- fluorite-type Sn$_{2}$Pt, (110) slab, 11.4 Å thick: PBEsol calculated bandgap energy 0.00 eV
- orthorhombic Y$_{2}$Mg (space group No. 63): r2SCAN calculated bandgap energy 0.00 eV
- K2NiF6 (space group Fm-3m), (110) surface, 11.4 Å film: HSE06 calculated bandgap energy 4.47 eV
- tetragonal Ag$_{2}$Pd$_{5}$La (space group No. 139), (100) slab, 10.4 Å thick: AM05 calculated bandgap energy 0.00 eV
- monoclinic FeCrSb$_{4}$ (space group No. 10), (110) slab, 8.3 Å thick: HSE06 calculated bandgap energy 0.00 eV
- orthorhombic HgMgS$_{2}$ (space group No. 33), (010) slab, 8.1 Å thick: HSE12s calculated bandgap energy 3.02 eV
- tetragonal NiVLaP$_{2}$ (space group No. 119), (100) slab, 7.6 Å thick: r²SCAN+rVV10 (remark: doubtful: the gap is so narrow that the bands may be crossed or inverted) calculated bandgap energy 0.04 eV
- rhombohedral PdPt$_{2}$Co (space group No. 166), (11$\bar{2}$0) slab, 5.4 Å thick: HSE12 calculated bandgap energy 0.00 eV
- BiSbS3 (space group C2/m): HSE06+D3(BJ) calculated bandgap energy 1.16 eV
- monoclinic Zn$_{2}$Cd$_{4}$BeMgTe$_{8}$ (space group No. 8): HSE06 calculated bandgap energy 1.86 eV
- beta-PbO2 (space group P42/mnm), (100) surface, 7.5 Å film: N12 calculated bandgap energy 0.58 eV [measured: bulk PbO2 (β, P42/mnm): optical gap 1.7 eV]
- orthorhombic Cu$_{2}$Ca$_{3}$O$_{5}$ (space group No. 71): PBEsol calculated bandgap energy 0.00 eV
- triclinic Ga$_{2}$Al$_{2}$STe$_{5}$ (space group No. 1): mTASK calculated bandgap energy 1.31 eV
- monoclinic Si (space group No. 11), (010) slab, hydrogen-terminated film, 11.5 Å thick: HISS calculated bandgap energy 2.30 eV [measured: bulk Si (phase not stated): band gap 1.12 eV (298 K, indirect, bulk)]
- orthorhombic Zn$_{2}$NBr (space group No. 33): vdW-DF-cx calculated bandgap energy 2.16 eV [measured: band gap 3.28 eV]
- tetragonal SnCo$_{2}$Fe$_{3}$MnSi (space group No. 115): HSE03 calculated bandgap energy 0.00 eV